First-principles data

Compound; Space group; System; experimental value; Method; Remark; Result
LiSrP; P-6m2, No. 187; +2.4% (11-20) biaxial strain; -; HSE06 hybrid DFT; -; "lattice constant a 4.341 Å; lattice parameter c 4.342 Å; density 2.991 g/cc; average nearest-neighbor distance 2.738 Å; minimum first-shell distance around Sr 3.272 Å; largest Sr–ligand distance in the first coordination shell 3.359 Å"
SrCaRhGa; R3m, No. 160; -; -; r2SCAN+rVV10; -; calculated energy band gap 0.0 eV
CuInSnTe4; I-4, No. 82; -; -; HLE17; doubtful; me* 0.17 mₑ
K3NbS4; I-43m, No. 217; -; -; PET-OMAD-S (machine-learned potential); doubtful: the cell is unstable against strain in DFT; "elastic stiffness c11 44.24 GPa; elastic stiffness c12 4.57 GPa; elastic stiffness c44 -7.34 GPa"
CsHg2InSe4; I222, No. 23; -; -; r2SCAN meta-GGA; doubtful; hole effective mass (harmonic mean over directions) 1.436 mₑ
Sc4Au6CuAg; I4mm, No. 107; -; -; HSE06 hybrid DFT; -; "mean density of states in a window of roughly ±0.4 eV centred on EF 0.278 states/eV per atom; shear modulus (VRH average) 48.52 GPa; E_Hill 128.2 GPa; frequency of the highest optical mode at Γ in the computed cell 245.5 cm⁻¹; Poisson's ratio (Hill) 0.321; polycrystalline P-wave velocity 3.957 km/s"
MgZr3; I4/mmm, No. 139; under biaxial strain of +1.5% in the (001) plane, other dimensions fixed; -; r2SCAN meta-GGA; -; "average nearest-neighbor distance 3.185 Å; minimum first-shell distance around Mg 3.185 Å; largest Mg–ligand distance in the first coordination shell 3.209 Å"
HfCuIn; P6_3mc, No. 186; -; -; PET-OMat-S (machine-learned potential); -; lowest ω_opt(Γ) (< 0 if imaginary) 95.87 cm⁻¹
InAl3BAs5; R3m, No. 160; -; -; optB88-vdW; doubtful: it includes the strain energy of another functional's geometry; heat of formation -0.2 eV atom⁻¹
infinite-layer LaNiO2; -; under biaxial strain of -2.4% in the (001) plane, other dimensions fixed; -; r2SCAN meta-GGA; -; magnetic moment 0.2 μB/atom
BaSeSO6; R3, No. 146; -; -; DFT-LDA; -; mean atomic volume 20 Å³ per atom
alpha-GeTe; R3m, No. 160; -; shear modulus = 23.4 GPa (ultrasonic pulse-echo time of flight), Young's modulus = 50.9 GPa (resonant ultrasound spectroscopy at room temperature); PET-OMAD-S (machine-learned potential); -; "shear modulus (VRH average) 26.66 GPa; E_Hill 65.39 GPa; elastic stiffness c11 87.02 GPa; elastic stiffness c12 20.18 GPa; elastic stiffness c13 27.89 GPa; elastic stiffness c33 45.76 GPa"
Sr4P2ClBr; P2/m, No. 10; -; -; r2SCAN meta-GGA; doubtful; me* 0.46 mₑ
Ca3WO6; C2/m; -; -; DFT (PBEsol); doubtful; me* 1.11 mₑ
Au2InGaSeTe3; P1; at 6 GPa; -; DFT (PBEsol); -; lowest ω_opt(Γ) (< 0 if imaginary) 25.80 cm⁻¹
HfNbVN3; Cm, No. 8; -; -; HSE06 hybrid DFT; doubtful: it includes the strain energy of another functional's geometry; heat of formation -1.2 eV atom⁻¹
NbMo3Se7Te; P3m1; at 4.5 GPa; -; r2SCAN+D3(BJ); -; "lattice constant a 3.320 Å; lattice parameter c 24.91 Å; density 7.410 g/cc; average nearest-neighbor distance 2.540 Å; mean distance between the niobium site and the 6 closest atoms 2.558 Å"
NiSnSb; Pmn21; -; -; r2SCAN+rVV10; -; calculated energy band gap 0.0 eV
LaFe2C2; I4/mmm, No. 139; -; -; r2SCAN meta-GGA; -; mean atomic volume 12 Å³ per atom
delta-TiN; -; -; plasma energy = 7 eV; DFT (PBEsol); -; "mean density of states in a window of roughly ±0.2 eV centred on EF 0.399 states/eV per atom; mean Fermi speed 7.349 10⁵ m/s; orientationally averaged unscreened plasma frequency 7.913 eV; orientationally averaged ρλ figure of merit 5.957 10⁻¹⁶ Ω m²"
Ca2OsO6; P-3, No. 147; -; -; MS0; -; heat of formation -1.9 eV atom⁻¹
ZnC2N2S2; C2/m, No. 12; -; -; GW (G₀W₀@r2SCAN); -; calculated energy band gap 5.6 eV
Ba2YSbO6; R-3, No. 148; -; -; DFT-LDA; -; calculated minimum direct energy gap 4.214 eV
TiIrGeSi; P4mm; on the lattice of RuIrGeSi; -; HSE06 hybrid DFT; -; calculated energy band gap 0.0 eV
Mg2TiO4; P-3m1, No. 164; [1-100]–[0001] shear strain: +1.5%; -; r2SCAN meta-GGA; -; "strain energy 0.338 meV atom⁻¹; shearing stress 0.642 GPa"
Y3LiNiCuAl3; P-6, No. 174; -; -; DFT (PBEsol); -; B0 74 GPa
SrTlB2O6; R-3, No. 148; -; -; MACE-MPA-0 (machine-learned potential); -; "shear modulus (VRH average) 24.77 GPa; E_Hill 66.68 GPa; elastic stiffness c11 128.9 GPa; elastic stiffness c12 64.71 GPa; elastic stiffness c13 51.44 GPa; elastic stiffness c33 81.42 GPa"
CsMgP; P4/nmm, No. 129; -; -; HSE06 hybrid DFT; -; calculated minimum direct energy gap 2.066 eV
LuAsO4; I4_1/a, No. 88; -; LuAsO4 (I41/amd): volume = 12.53 Å³/atom (diffraction); mBEEF; -; mean atomic volume 11 Å³ per atom
MgCdHgSe3; P-4m2; -; -; DD-r2SCANH; -; calculated energy band gap 1.7 eV
GaAl2P3; P3m1, No. 156; under uniaxial strain of -0.8% in the [0001] direction; -; GFN1-xTB (tight binding); -; "strain energy 0.455 meV atom⁻¹; uniaxial stress σ (positive in tension) -0.908 GPa"
Tm2In; P6_3/mmc, No. 194; P = 3 GPa; -; HISS; -; calculated energy band gap 0.0 eV